GGA-PBEsol predicts that V2Ni3 in Cmcm has a cell volume per atom of 11.3 Å3/atom.
GGA-PBEsol predicts that Ba3PdO4 in I4/mmm has a cell volume per atom of 17.9 Å3/atom.
SevenNet-l3i5 (machine-learned potential) gives Co4W2Si3Ge in Amm2 a cell volume per atom of 12.8 Å3/atom.
PET-OMat-S (machine-learned potential) gives VPt5Ni6 in Immm a cell volume per atom of 13.0 Å3/atom.
GGA-PBEsol gives Pb2CdS3 in Cmcm a cell volume per atom of 23.9 Å3/atom.
r²SCAN predicts that Pb2SnHgTe4 in P2/m has a cell volume per atom of 32.5 Å3/atom.
rev-vdW-DF2 gives Ta2Se5 in Pmmn a cell volume per atom of 32.0 Å3/atom.
GGA-PBEsol predicts that Ra2GeO4 in I4/mmm has a cell volume per atom of 15.7 Å3/atom.
r²SCAN predicts that Pb2Sn2SSe3 in C2/m has a cell volume per atom of 27.7 Å3/atom.
GGA-PBEsol predicts that MgHgAs in P-1 has a cell volume per atom of 24.4 Å3/atom.
SOGGA gives TaNi5 in P2/m a cell volume per atom of 11.3 Å3/atom.
r²SCAN predicts that MoNiAu2 in P4mm has a cell volume per atom of 15.1 Å3/atom.
PET-MAD-S 1.6 (machine-learned potential) predicts that La3Ga2Ge4 in C2/m has a cell volume per atom of 23.8 Å3/atom.
GGA-PBEsol predicts that SrCa5Zn6 in Cmmm has a cell volume per atom of 24.2 Å3/atom.
PET-OMat-S+D3(BJ) (machine-learned potential) gives Bi2Se2Te in R3m a cell volume per atom of 30.1 Å3/atom. As measured, Bi2Se2Te (R-3m) has a volume of 29.43 Å³/atom (diffraction).
GGA-PBEsol predicts that Hf2N2Se in P-3m1 has a cell volume per atom of 14.7 Å3/atom.
PET-OMat-S (machine-learned potential) gives FeCo5Ni12 in Cmmm a cell volume per atom of 10.8 Å3/atom.
r²SCAN gives CuAg in Pmma a cell volume per atom of 14.5 Å3/atom.
SG4 gives Zr2VGe6 in C222 a cell volume per atom of 16.5 Å3/atom.
HSE predicts that BaSrGa2F10 in C2 has a cell volume per atom of 16.7 Å3/atom.
PET-OMat-S (machine-learned potential) gives Fe6NiPtN2 in Fm-3m a cell volume per atom of 11.2 Å3/atom.
GGA-PBEsol predicts that Cd3Hg2Se5 in Imm2 has a cell volume per atom of 28.6 Å3/atom.
PET-OMat-S (machine-learned potential) gives CsRbSe6 in P1 a cell volume per atom of 37.3 Å3/atom.
SevenNet-0 (machine-learned potential) predicts that LaLu5Nb2O14 in C2/m has a cell volume per atom of 13.0 Å3/atom.
rev-vdW-DF2 predicts that InGaTe5 in Cmc2_1 has a cell volume per atom of 33.3 Å3/atom.
PET-OMat-S+D3(BJ) (machine-learned potential) predicts that silicon ditelluride in Ibam has a cell volume per atom of 32.7 Å3/atom.
TM gives lanthanum polonide in Fm-3m a cell volume per atom of 35.5 Å3/atom.
PET-MAD-S 1.6 (machine-learned potential) gives Pd4Cu3InSn in Cm a cell volume per atom of 15.0 Å3/atom.
GGA-PBEsol gives In8TeSeS2 in Cm a cell volume per atom of 25.7 Å3/atom.
rigid-ion Morse (force field) predicts that SrTiO3 in R-3 has a cell volume per atom of 13.7 Å3/atom. Experiment gives SrTiO3 (Pm-3m) a volume of 11.91 Å³/atom (diffraction).
PET-OMat-S (machine-learned potential) gives Zr3NiIrPdAl3 in P-6 a cell volume per atom of 17.2 Å3/atom.
GGA-PBEsol predicts that HfPt7 in I4/mmm has a cell volume per atom of 15.5 Å3/atom.